At the DFT-r2SCAN level, trigonal Nb2Ca4O9 (#165) shows a highest vibration at Γ, without the longitudinal shift of 763 cm⁻¹, a scattering efficiency of the strongest Raman line between 120 and 400 cm⁻¹ of 61.0 10⁻⁹ per cm and steradian, a share of the strongest Raman line between 120 and 400 cm⁻¹ in the spectrum's area of 11 % and a scattering efficiency of all the Raman lines between 120 and 400 cm⁻¹, longitudinal ones aside of 337.3 10⁻⁹ per cm and steradian.

According to DFT-r2SCAN, monoclinic WSc2C2 (#15) has a highest vibration at Γ, without the longitudinal shift of 740 cm⁻¹, a lowest optical vibration of 145 cm⁻¹ and a root-mean-square frequency of the vibrations of 411 cm⁻¹.

At the r2SCAN+U level, NiTi2O2(PO4)2 (P21/c) shows a highest vibration at Γ, without the longitudinal shift of 1146 cm⁻¹.

According to DFT-r2SCAN, monoclinic Zr4Sc5N10 (#12) has a highest vibration at Γ, without the longitudinal shift of 621 cm⁻¹, a lowest optical vibration of 93 cm⁻¹ and a root-mean-square frequency of the vibrations of 383 cm⁻¹.

According to DFT-r2SCAN, Ca2ZnO3 (Cmc21) has a highest vibration at Γ, without the longitudinal shift of 542 cm⁻¹, a strongest Raman line between 120 and 400 cm⁻¹ of 377 cm⁻¹, a scattering efficiency of the strongest Raman line between 120 and 400 cm⁻¹ of 43.6 10⁻⁹ per cm and steradian, a share of the strongest Raman line between 120 and 400 cm⁻¹ in the spectrum's area of 37 % and a scattering efficiency of all the Raman lines between 120 and 400 cm⁻¹, longitudinal ones aside of 104.7 10⁻⁹ per cm and steradian.

According to DFT-r2SCAN, Sr2Ru3O8 (C2/m) has a highest vibration at Γ, without the longitudinal shift of 620 cm⁻¹, a share of the strongest infrared line in the strength of all of 30 %, a strength of the strongest infrared line of 3532 km/mol per formula unit and a strength per volume of all the infrared lines of 66.12 km/mol per Å³.

At the r2SCAN+rVV10 level, rhombohedral Bi3AsTe6 (#160) shows a highest vibration at Γ, without the longitudinal shift of 175 cm⁻¹.

At the DFT-r2SCAN level, hexagonal Ta2MgN3 (#193) shows a highest vibration at Γ, without the longitudinal shift of 710 cm⁻¹, a lowest optical vibration of 104 cm⁻¹ and a root-mean-square frequency of the vibrations of 451 cm⁻¹.

At the r2SCAN+U level, triclinic Cu3K2Ge5O14 (#2) shows a highest vibration at Γ, without the longitudinal shift of 898 cm⁻¹, a share of the strongest infrared line in the strength of all of 11 %, a strength of the strongest infrared line of 1486 km/mol per formula unit and a strength per volume of all the infrared lines of 40.12 km/mol per Å³.

According to DFT-r2SCAN, YIr2P (I41/amd) has a highest vibration at Γ, without the longitudinal shift of 508 cm⁻¹, a lowest optical vibration of 39 cm⁻¹ and a frequency of Y in step with its own copies of 132.3 cm⁻¹.

According to DFT-PBEsol, tetragonal Co4Zr4Ge7 (#139) has a highest vibration at Γ, without the longitudinal shift of 308 cm⁻¹.

At the DFT-r2SCAN level, alpha-cristobalite GeO2 (P41212) shows a highest vibration at Γ, without the longitudinal shift of 947 cm⁻¹, a share of the strongest infrared line between 770 and 1250 cm⁻¹ in the strength of all of 46 %, a strength of the strongest infrared line between 770 and 1250 cm⁻¹ of 812 km/mol per formula unit, a strength per volume of all the infrared lines between 770 and 1250 cm⁻¹ of 26.64 km/mol per Å³ and a strongest infrared line between 770 and 1250 cm⁻¹ of 846 cm⁻¹. In experiments on GeO2 (rutile-type, P42/mnm), the highest zone-centre phonon is 873 cm⁻¹ (300 K, micro-Raman spectroscopy).

At the DFT-r2SCAN level, hexagonal CrTiC2 (#194) shows a highest vibration at Γ, without the longitudinal shift of 693 cm⁻¹, a lowest optical vibration of 159 cm⁻¹ and a root-mean-square frequency of the vibrations of 476 cm⁻¹.

According to DFT-r2SCAN, triclinic PbLi3KO4 (#2) has a highest vibration at Γ, without the longitudinal shift of 604 cm⁻¹, a scattering efficiency of the strongest Raman line between 700 and 1400 cm⁻¹ of 0.0 10⁻⁹ per cm and steradian and a scattering efficiency of all the Raman lines between 700 and 1400 cm⁻¹, longitudinal ones aside of 0.0 10⁻⁹ per cm and steradian.

According to r2SCAN+U, orthorhombic Fe2BaO4 (#36) has a highest vibration at Γ, without the longitudinal shift of 777 cm⁻¹, a share of the strongest infrared line in the strength of all of 22 %, a strength of the strongest infrared line of 1005 km/mol per formula unit, a strength per volume of all the infrared lines of 41.17 km/mol per Å³ and a frequency of the strongest infrared line of 609 cm⁻¹.

According to r2SCAN+rVV10, monoclinic SnHgAg2Te2S2 (#5) has a highest vibration at Γ, without the longitudinal shift of 308 cm⁻¹.

At the r2SCAN+rVV10 level, Pb(OH)Br (C2/m) shows a highest vibration at Γ, without the longitudinal shift of 3712 cm⁻¹, a strongest Raman line between 120 and 400 cm⁻¹ of 327 cm⁻¹, a scattering efficiency of the strongest Raman line between 120 and 400 cm⁻¹ of 104.8 10⁻⁹ per cm and steradian, a share of the strongest Raman line between 120 and 400 cm⁻¹ in the spectrum's area of 4 % and a scattering efficiency of all the Raman lines between 120 and 400 cm⁻¹, longitudinal ones aside of 190.7 10⁻⁹ per cm and steradian.

According to DFT-r2SCAN, LuBi3O6 (R-3) has a highest vibration at Γ, without the longitudinal shift of 656 cm⁻¹, a scattering efficiency of the strongest Raman line between 120 and 400 cm⁻¹ of 604.2 10⁻⁹ per cm and steradian, a share of the strongest Raman line between 120 and 400 cm⁻¹ in the spectrum's area of 13 % and a scattering efficiency of all the Raman lines between 120 and 400 cm⁻¹, longitudinal ones aside of 2356.8 10⁻⁹ per cm and steradian.

According to r2SCAN+U, monoclinic CuCa5O6 (#12) has a highest vibration at Γ, without the longitudinal shift of 500 cm⁻¹, a share of the strongest infrared line in the strength of all of 25 %, a strength of the strongest infrared line of 2034 km/mol per formula unit and a strength per volume of all the infrared lines of 52.39 km/mol per Å³.

According to DFT-r2SCAN, rhombohedral SnNi2ZrScSb (#160) has a highest vibration at Γ, without the longitudinal shift of 244 cm⁻¹, a lowest optical vibration of 120 cm⁻¹ and a root-mean-square frequency of the vibrations of 183 cm⁻¹.

According to DFT-r2SCAN, rhombohedral TaCaN2 (#166) has a highest vibration at Γ, without the longitudinal shift of 631 cm⁻¹, a lowest optical vibration of 162 cm⁻¹ and a root-mean-square frequency of the vibrations of 367 cm⁻¹.

At the r2SCAN+rVV10 level, tetragonal InAgGeS4 (#82) shows a highest vibration at Γ, without the longitudinal shift of 386 cm⁻¹, a share of the strongest infrared line in the strength of all of 29 %, a strength of the strongest infrared line of 542 km/mol per formula unit and a strength per volume of all the infrared lines of 11.77 km/mol per Å³.

According to DFT-r2SCAN, orthorhombic Ni3Zr2P3 (#62) has a highest vibration at Γ, without the longitudinal shift of 424 cm⁻¹, a lowest optical vibration of 86 cm⁻¹ and a root-mean-square frequency of the vibrations of 252.1 cm⁻¹.

According to DFT-r2SCAN, rhombohedral MnMgLa2O6 (#148) has a highest vibration at Γ, without the longitudinal shift of 725 cm⁻¹, a share of the strongest infrared line in the strength of all of 24 %, a strength of the strongest infrared line of 2323 km/mol per formula unit, a strength per volume of all the infrared lines of 81.67 km/mol per Å³ and a frequency of the strongest infrared line of 377 cm⁻¹.